Calculated properties

crystal  symmetry  system  functional  remark  result  measured
intermetallic Sc2PdAu3  P4mm, No. 99  -  OFR2  -  V/N 17.6 Å3/atom  -
Zr2Pt2GeSn  R3m, No. 160  -  SevenNet-0 (machine-learned potential)  -  Hill shear modulus 20.23 GPa; Hill-averaged Young's modulus 57.55 GPa; elastic stiffness constant C11 151.6 GPa; elastic stiffness constant C12 110.9 GPa; elastic stiffness constant C13 107.7 GPa; elastic stiffness constant C33 155.0 GPa  -
intermetallic Ba2Rh  Fm-3m, No. 225  -  hybrid DFT (HSE06)  -  frequency of the lowest Γ-point optical mode (negative values denote imaginary frequencies) 66.64 cm-1  -
ordered Mg0.2Cd0.8Se  R3m, No. 160  (0001) biaxial strain, ε = +1.2%  hybrid DFT (HSE06)  -  unit-cell parameter a 4.372 angstrom; c 52.32 angstrom; crystallographic density Dx 4.998 g/cm³; average nearest-neighbor distance 2.644 angstrom; minimum first-shell distance around Se 2.580 angstrom; largest Se–ligand distance in the first coordination shell 2.670 angstrom  -
Nb2Ru  P-3m1  -  HSE12s  without LO-TO splitting  top zone-centre optical mode 260 cm-1  -
intermetallic NbIrLi  P-62m, No. 189  -  DFT-PBEsol  -  bulk modulus B0 179 GPa  -
CdIrF6 (cadmium iridium fluoride)  R-3, No. 148  -  DFT (r2SCAN)  -  bulk modulus B0 29 GPa  -
CaLaZnCu  P3m1  -  DFT-PBEsol  -  formation energy -0.08 eV atom⁻¹  -
intermetallic NbRhCu4  F-43m, No. 216  -  DFT (r2SCAN)  -  formation energy -0.15 eV atom⁻¹  -
BaGeF6  R-3, No. 148  -  HSEsol+SOC  -  V/N 15.8 Å3/atom  BaGeF6 (R-3m): volume 13.63 Å³/atom (diffraction)
intermetallic HfPb2  P4/nmm, No. 129  lattice parameters set to HfSb2 values  DFT (r2SCAN)  -  average DOS within approximately ±0.2 eV of the Fermi level 0.590 states/eV per atom  -
Hf3IrAl3Si2 (hafnium iridium aluminum silicide)  P-62m, No. 189  -  MACE-MPA-0 (machine-learned potential)  -  bulk modulus B0 153 GPa  -
intermetallic MnCoAl  P4/nmm, No. 129  -  hybrid DFT (HSE06)  doubtful  frequency of the lowest Γ-point optical mode (negative values denote imaginary frequencies) 116.4 cm-1  -
Nb7Ge  Pm-3  -  PET-OMat-S (machine-learned potential)  -  frequency of the lowest Γ-point optical mode (negative values denote imaginary frequencies) 106.0 cm-1  -
SiSe2  P-3m1  -  r2SCAN+D3(BJ)  -  V/N 21.5 Å3/atom  SiSe2 (Ibam): volume 28.28 Å³/atom (diffraction)
intermetallic Mo2RuIr5Al4  I4/mmm, No. 139  +0.8% axial strain in the [100] direction  BEEF-vdW  -  average DOS within approximately ±0.4 eV of the Fermi level 0.327 states/eV per atom  -
TaWGeSi3  P4mm, No. 99  (100) biaxial strain, ε = -0.8%  DFT-PBEsol  -  V/N 14.1 Å3/atom  -
Cs2GeF2Cl4  I4/mmm, No. 139  +3% biaxial strain parallel to (001), zero out-of-plane strain  r2SCAN+D3(BJ)-ATM  -  relative permittivity εr (electronic contribution, averaged over directions) 2.349; orientationally averaged refractive index in the long-wavelength limit 1.533; double refraction (ne − no) -0.057  -
TaZrC2 (tantalum zirconium carbide)  Pmmn, No. 59  -  DFT-PBEsol  -  average DOS within approximately ±0.2 eV of the Fermi level 0.278 states/eV per atom; Hill shear modulus 202.3 GPa; Hill-averaged Young's modulus 491.7 GPa; Poisson's ratio (Voigt–Reuss–Hill average) 0.215; polycrystalline longitudinal elastic wave velocity vl 7.306 km/s; transverse acoustic velocity vT in polycrystalline form 4.400 km/s  -
CuAl3As2Te2  P-4m2, No. 115  -  hybrid DFT (HSE06)  -  computed min. direct gap 1.618 eV  -
CrHfAs2 (chromium hafnium arsenide)  P-3m1, No. 164  (0001) biaxial strain, ε = +1%  DFT (r2SCAN)  -  computed E_gap 0.00 eV  -
ScCuO2 (scandium copper oxide)  P-42_1m, No. 113  -  hybrid DFT (HSE06)  -  computed min. direct gap 2.385 eV  ScCuO2 (3-layer polytype, R-3m): optical gap 3.88 eV (powder, UV-vis absorption spectra)
NaCa2InCl6 (sodium calcium indium chloride)  R3, No. 146  -  TPSSh  -  computed min. direct gap 4.424 eV  -
InGaAl4P6 (indium gallium aluminum phosphide)  P3m1, No. 156  -  DFT (r2SCAN)  -  static εr 10.3  -